Task: estimate the PET-OMat-S (machine-learned potential) result for B1 calcium sulfide (-0.8% (111) biaxial strain).
Answer: lattice thermal conductivity (κxx + κyy + κzz)/3 at 300 K 24.58 W m-1 K-1, phonon thermal conductivity κph in the plane normal to c at 300 K 24.62 W m-1 K-1, c-axis κ_lat at 300 K 24.49 W m-1 K-1 and direction-averaged lattice contribution to the thermal conductivity at 300 K with every element isotopically pure 26.42 W m-1 K-1

Task: estimate the PET-MAD-S 1.6 (machine-learned potential) result for zinc-blende BeS [F-43m].
Answer: lattice thermal conductivity (κxx + κyy + κzz)/3 at 300 K 161.6 W m-1 K-1 and direction-averaged lattice contribution to the thermal conductivity at 300 K with every element isotopically pure 175.3 W m-1 K-1

Q: What does PET-OMAD-S+D3(BJ) (machine-learned potential) give for ordered Sc0.5Al0.5N [R-3m] (+1.6% (0001) biaxial strain)?
A: The lattice thermal conductivity (κxx + κyy + κzz)/3 at 300 K is 23.25 W m-1 K-1, the phonon thermal conductivity κph in the plane normal to c at 300 K is 23.17 W m-1 K-1, the c-axis κ_lat at 300 K is 23.43 W m-1 K-1 and the direction-averaged lattice contribution to the thermal conductivity at 300 K with every element isotopically pure is 23.26 W m-1 K-1.

Task: estimate the DFT-PBEsol result for KSnSb [P63mc].
Answer: lattice thermal conductivity (κxx + κyy + κzz)/3 at 300 K 1.889 W m-1 K-1, phonon thermal conductivity κph in the plane normal to c at 300 K 2.228 W m-1 K-1, c-axis κ_lat at 300 K 1.211 W m-1 K-1 and direction-averaged lattice contribution to the thermal conductivity at 300 K with every element isotopically pure 1.909 W m-1 K-1

Q: What does PET-MAD-S 1.6+D3(BJ) (machine-learned potential) give for rhombohedral potassium niobate (-2.25% (0001) biaxial strain)?
A: The lattice thermal conductivity (κxx + κyy + κzz)/3 at 300 K is 9.602 W m-1 K-1, the phonon thermal conductivity κph in the plane normal to c at 300 K is 9.753 W m-1 K-1, the c-axis κ_lat at 300 K is 9.301 W m-1 K-1 and the direction-averaged lattice contribution to the thermal conductivity at 300 K with every element isotopically pure is 9.661 W m-1 K-1.
Experimentally, unstrained KNbO3 (orthorhombic, Amm2) has a thermal conductivity of 4 W/(m K).

Task: estimate the DFT-PBEsol result for BeTe [F-43m].
Answer: lattice thermal conductivity (κxx + κyy + κzz)/3 at 300 K 84.58 W m-1 K-1 and direction-averaged lattice contribution to the thermal conductivity at 300 K with every element isotopically pure 172.7 W m-1 K-1

Q: What does PET-MAD-S 1.6+D3(BJ) (machine-learned potential) give for wurtzite BP [P63mc]?
A: The lattice thermal conductivity (κxx + κyy + κzz)/3 at 300 K is 446.6 W m-1 K-1, the phonon thermal conductivity κph in the plane normal to c at 300 K is 462.2 W m-1 K-1, the c-axis κ_lat at 300 K is 415.3 W m-1 K-1 and the direction-averaged lattice contribution to the thermal conductivity at 300 K with every element isotopically pure is 481.6 W m-1 K-1.
Measurements on BP (F-43m) find a thermal conductivity of 490 W/(m K) and a thermal conductivity of 350 W/(m K) (300 K).

Q: What does PET-MAD-S 1.6 (machine-learned potential) give for rutile tin dioxide [P4_2/mnm] (-0.75% (001) biaxial strain)?
A: The lattice thermal conductivity (κxx + κyy + κzz)/3 at 300 K is 43.35 W m-1 K-1, the phonon thermal conductivity κph in the plane normal to c at 300 K is 37.03 W m-1 K-1, the c-axis κ_lat at 300 K is 55.99 W m-1 K-1 and the direction-averaged lattice contribution to the thermal conductivity at 300 K with every element isotopically pure is 45.92 W m-1 K-1.
In the lab, unstrained SnO2 (P42/mnm) shows a thermal conductivity of 30.4 W/(m K) (328 K) and a thermal conductivity of 98 W/(m K) (along c, 300 K). In the lab, unstrained SnO2 (rutile, P42/mnm) shows a thermal conductivity of 55 W/(m K) (in the basal plane).

Q: What does PET-OMat-S (machine-learned potential) give for AlBP2 [R3m]?
A: The lattice thermal conductivity (κxx + κyy + κzz)/3 at 300 K is 59.44 W m-1 K-1, the phonon thermal conductivity κph in the plane normal to c at 300 K is 56.41 W m-1 K-1, the c-axis κ_lat at 300 K is 65.49 W m-1 K-1 and the direction-averaged lattice contribution to the thermal conductivity at 300 K with every element isotopically pure is 60.16 W m-1 K-1.

Task: estimate the PET-OMat-S (machine-learned potential) result for K4BeSb2 [R-3m] (remark: doubtful).
Answer: lattice thermal conductivity (κxx + κyy + κzz)/3 at 300 K 0.783 W m-1 K-1, phonon thermal conductivity κph in the plane normal to c at 300 K 0.792 W m-1 K-1, c-axis κ_lat at 300 K 0.767 W m-1 K-1 and direction-averaged lattice contribution to the thermal conductivity at 300 K with every element isotopically pure 0.784 W m-1 K-1

Q: What does PET-OMAD-S (machine-learned potential) give for wurtzite aluminum nitride [P6_3mc] (4.5 GPa)?
A: The lattice thermal conductivity (κxx + κyy + κzz)/3 at 300 K is 342.4 W m-1 K-1, the phonon thermal conductivity κph in the plane normal to c at 300 K is 355.8 W m-1 K-1, the c-axis κ_lat at 300 K is 315.6 W m-1 K-1 and the direction-averaged lattice contribution to the thermal conductivity at 300 K with every element isotopically pure is 342.9 W m-1 K-1.
As measured, AlN (P63mc) at ambient pressure has a thermal conductivity of 170 W/(m K) (manufacturer's data). As measured, AlN (wurtzite, P63mc) at ambient pressure has a thermal conductivity of 180 W/(m K) (ceramic).

Task: estimate the PET-MAD-S 1.6 (machine-learned potential) result for B4Sb3P [P-43m].
Answer: lattice thermal conductivity (κxx + κyy + κzz)/3 at 300 K 150.1 W m-1 K-1 and direction-averaged lattice contribution to the thermal conductivity at 300 K with every element isotopically pure 190.1 W m-1 K-1

Task: estimate the PET-MAD-S 1.6 (machine-learned potential) result for BeHgS2 [P-4m2] (remark: doubtful).
Answer: lattice thermal conductivity (κxx + κyy + κzz)/3 at 300 K 4.338 W m-1 K-1, phonon thermal conductivity κph in the plane normal to c at 300 K 5.594 W m-1 K-1, c-axis κ_lat at 300 K 1.827 W m-1 K-1 and direction-averaged lattice contribution to the thermal conductivity at 300 K with every element isotopically pure 4.366 W m-1 K-1

Q: What does PET-OMAD-S (machine-learned potential) give for antifluorite lithium sulfide [Fm-3m] (ε_[111] = -1%, uniaxial)?
A: The lattice thermal conductivity (κxx + κyy + κzz)/3 at 300 K is 12.29 W m-1 K-1, the phonon thermal conductivity κph in the plane normal to c at 300 K is 11.99 W m-1 K-1, the c-axis κ_lat at 300 K is 12.89 W m-1 K-1 and the direction-averaged lattice contribution to the thermal conductivity at 300 K with every element isotopically pure is 12.77 W m-1 K-1.

Q: What does PET-OMat-S (machine-learned potential) give for 3C-silicon carbide (3 GPa)?
A: The lattice thermal conductivity (κxx + κyy + κzz)/3 at 300 K is 463.1 W m-1 K-1 and the direction-averaged lattice contribution to the thermal conductivity at 300 K with every element isotopically pure is 542.9 W m-1 K-1.
In experiments on SiC (β (3C), F-43m) at ambient pressure, the thermal conductivity is 490 W/(m K) (single crystal, 300 K).

Q: What does PET-OMat-S+D3(BJ) (machine-learned potential) give for ordered Ga0.5Al0.5As [P3m1] (2 GPa)?
A: The lattice thermal conductivity (κxx + κyy + κzz)/3 at 300 K is 34.77 W m-1 K-1, the phonon thermal conductivity κph in the plane normal to c at 300 K is 36.73 W m-1 K-1, the c-axis κ_lat at 300 K is 30.84 W m-1 K-1 and the direction-averaged lattice contribution to the thermal conductivity at 300 K with every element isotopically pure is 35.23 W m-1 K-1.
Measurements on Ga0.5Al0.5As (alloy, F-43m) at ambient pressure find a thermal conductivity of 11 W/(m K) (alloy).

Q: What does PET-MAD-S 1.6 (machine-learned potential) give for lithium zinc phosphide [F-43m] (ε_[001] = -1.5%, uniaxial)?
A: The lattice thermal conductivity (κxx + κyy + κzz)/3 at 300 K is 10.27 W m-1 K-1, the phonon thermal conductivity κph in the plane normal to c at 300 K is 10.44 W m-1 K-1, the c-axis κ_lat at 300 K is 9.922 W m-1 K-1 and the direction-averaged lattice contribution to the thermal conductivity at 300 K with every element isotopically pure is 10.55 W m-1 K-1.

Task: estimate the PET-MAD-S 1.6 (machine-learned potential) result for GaBAs2 [P-4m2] (-1% (001) biaxial strain).
Answer: lattice thermal conductivity (κxx + κyy + κzz)/3 at 300 K 66.14 W m-1 K-1, phonon thermal conductivity κph in the plane normal to c at 300 K 71.54 W m-1 K-1, c-axis κ_lat at 300 K 55.33 W m-1 K-1 and direction-averaged lattice contribution to the thermal conductivity at 300 K with every element isotopically pure 69.55 W m-1 K-1

Task: estimate the PET-OMAD-S (machine-learned potential) result for ordered Ga0.75Al0.25P [I-42m].
Answer: lattice thermal conductivity (κxx + κyy + κzz)/3 at 300 K 49.59 W m-1 K-1, phonon thermal conductivity κph in the plane normal to c at 300 K 50.77 W m-1 K-1, c-axis κ_lat at 300 K 47.26 W m-1 K-1 and direction-averaged lattice contribution to the thermal conductivity at 300 K with every element isotopically pure 51.05 W m-1 K-1

Task: estimate the PET-MAD-S 1.6 (machine-learned potential) result for CaAl2Si2-type BaCd2As2 [P-3m1].
Answer: lattice thermal conductivity (κxx + κyy + κzz)/3 at 300 K 3.066 W m-1 K-1, phonon thermal conductivity κph in the plane normal to c at 300 K 3.397 W m-1 K-1, c-axis κ_lat at 300 K 2.404 W m-1 K-1 and direction-averaged lattice contribution to the thermal conductivity at 300 K with every element isotopically pure 3.089 W m-1 K-1
When BaCd2As2 (P-3m1) is measured, the thermal conductivity is 2.8 W/(m K) (polycrystal, 300 K, less the electrons' part).

Q: What does PET-OMat-S+D3(BJ) (machine-learned potential) give for zinc-blende CdTe [F-43m] (-2% uniaxial strain along [111])?
A: The lattice thermal conductivity (κxx + κyy + κzz)/3 at 300 K is 4.583 W m-1 K-1, the phonon thermal conductivity κph in the plane normal to c at 300 K is 4.690 W m-1 K-1, the c-axis κ_lat at 300 K is 4.368 W m-1 K-1 and the direction-averaged lattice contribution to the thermal conductivity at 300 K with every element isotopically pure is 4.671 W m-1 K-1.
Experimentally, unstrained CdTe (F-43m) has a thermal conductivity of 0.06 W/(cm K) (298 K, approximate value) and a thermal conductivity of 7.5 W/(m K) (300 K). Experimentally, unstrained CdTe (sphalerite, F-43m) has a thermal conductivity of 5.85 W/(m K) (300 K).

Q: What does PET-OMat-S (machine-learned potential) give for antifluorite rubidium sulfide [Fm-3m]?
A: The lattice thermal conductivity (κxx + κyy + κzz)/3 at 300 K is 1.893 W m-1 K-1 and the direction-averaged lattice contribution to the thermal conductivity at 300 K with every element isotopically pure is 1.901 W m-1 K-1.

Task: estimate the PET-OMat-S (machine-learned potential) result for zinc aluminate spinel.
Answer: lattice thermal conductivity (κxx + κyy + κzz)/3 at 300 K 21.89 W m-1 K-1 and direction-averaged lattice contribution to the thermal conductivity at 300 K with every element isotopically pure 22.48 W m-1 K-1
Experiment gives it a thermal conductivity of 27.3 W/(m K) (ceramic, 97.0% dense, xenon flash).

Q: What does DFT-PBEsol give for Li4SeS [P4/mmm]?
A: The lattice thermal conductivity (κxx + κyy + κzz)/3 at 300 K is 8.036 W m-1 K-1, the phonon thermal conductivity κph in the plane normal to c at 300 K is 8.571 W m-1 K-1, the c-axis κ_lat at 300 K is 6.966 W m-1 K-1 and the direction-averaged lattice contribution to the thermal conductivity at 300 K with every element isotopically pure is 8.451 W m-1 K-1.

Q: What does PET-OMAD-S (machine-learned potential) give for Al3AsSb2 [P3m1] (-3% uniaxial strain along [0001])?
A: The lattice thermal conductivity (κxx + κyy + κzz)/3 at 300 K is 24.68 W m-1 K-1, the phonon thermal conductivity κph in the plane normal to c at 300 K is 26.67 W m-1 K-1, the c-axis κ_lat at 300 K is 20.70 W m-1 K-1 and the direction-averaged lattice contribution to the thermal conductivity at 300 K with every element isotopically pure is 24.98 W m-1 K-1.

Task: estimate the PET-MAD-S 1.6 (machine-learned potential) result for K2NiF4-type barium orthostannate (1.5 GPa).
Answer: lattice thermal conductivity (κxx + κyy + κzz)/3 at 300 K 6.956 W m-1 K-1, phonon thermal conductivity κph in the plane normal to c at 300 K 7.658 W m-1 K-1, c-axis κ_lat at 300 K 5.553 W m-1 K-1 and direction-averaged lattice contribution to the thermal conductivity at 300 K with every element isotopically pure 7.008 W m-1 K-1

Q: What does PET-OMat-S (machine-learned potential) give for half-Heusler LiMgAs (10 GPa)?
A: The lattice thermal conductivity (κxx + κyy + κzz)/3 at 300 K is 20.69 W m-1 K-1 and the direction-averaged lattice contribution to the thermal conductivity at 300 K with every element isotopically pure is 20.98 W m-1 K-1.

Q: What does PET-MAD-S 1.6 (machine-learned potential) give for BeZnS2 [R3m] (ε_[0001] = +1.5%, uniaxial)?
A: The lattice thermal conductivity (κxx + κyy + κzz)/3 at 300 K is 27.62 W m-1 K-1, the phonon thermal conductivity κph in the plane normal to c at 300 K is 29.80 W m-1 K-1, the c-axis κ_lat at 300 K is 23.27 W m-1 K-1 and the direction-averaged lattice contribution to the thermal conductivity at 300 K with every element isotopically pure is 29.77 W m-1 K-1.

Task: estimate the DFT-PBEsol result for zinc-blende CdSe [F-43m] (+0.8% biaxial strain in the (111) plane).
Answer: lattice thermal conductivity (κxx + κyy + κzz)/3 at 300 K 8.973 W m-1 K-1, phonon thermal conductivity κph in the plane normal to c at 300 K 9.118 W m-1 K-1, c-axis κ_lat at 300 K 8.684 W m-1 K-1 and direction-averaged lattice contribution to the thermal conductivity at 300 K with every element isotopically pure 9.276 W m-1 K-1
In the lab, unstrained CdSe (hexagonal, P63mc) shows a thermal conductivity of 6.9 W/(m K) (single crystal, along c). In the lab, unstrained CdSe (hexagonal, point group 6mm, P63mc) shows a thermal conductivity of 6.2 W/(m K) (single crystal, in the basal plane, 293 K). In the lab, unstrained CdSe (wurtzite, P63mc) shows a thermal conductivity of 6.2 W/(m K) (single crystal).

Task: estimate the PET-OMat-S (machine-learned potential) result for InAl2PAs2 [P3m1].
Answer: lattice thermal conductivity (κxx + κyy + κzz)/3 at 300 K 16.42 W m-1 K-1, phonon thermal conductivity κph in the plane normal to c at 300 K 19.49 W m-1 K-1, c-axis κ_lat at 300 K 10.28 W m-1 K-1 and direction-averaged lattice contribution to the thermal conductivity at 300 K with every element isotopically pure 16.43 W m-1 K-1

Task: estimate the PET-MAD-S 1.6 (machine-learned potential) result for Al2BAs3 [P3m1] (+3.6% shear deformation between [1-100] and [0001]).
Answer: lattice thermal conductivity (κxx + κyy + κzz)/3 at 300 K 44.47 W m-1 K-1, phonon thermal conductivity κph in the plane normal to c at 300 K 45.76 W m-1 K-1, c-axis κ_lat at 300 K 41.88 W m-1 K-1 and direction-averaged lattice contribution to the thermal conductivity at 300 K with every element isotopically pure 44.70 W m-1 K-1

Q: What does PET-OMAD-S (machine-learned potential) give for YAgO2 [P6_3/mmc]?
A: The lattice thermal conductivity (κxx + κyy + κzz)/3 at 300 K is 13.43 W m-1 K-1, the phonon thermal conductivity κph in the plane normal to c at 300 K is 12.52 W m-1 K-1, the c-axis κ_lat at 300 K is 15.25 W m-1 K-1 and the direction-averaged lattice contribution to the thermal conductivity at 300 K with every element isotopically pure is 13.53 W m-1 K-1.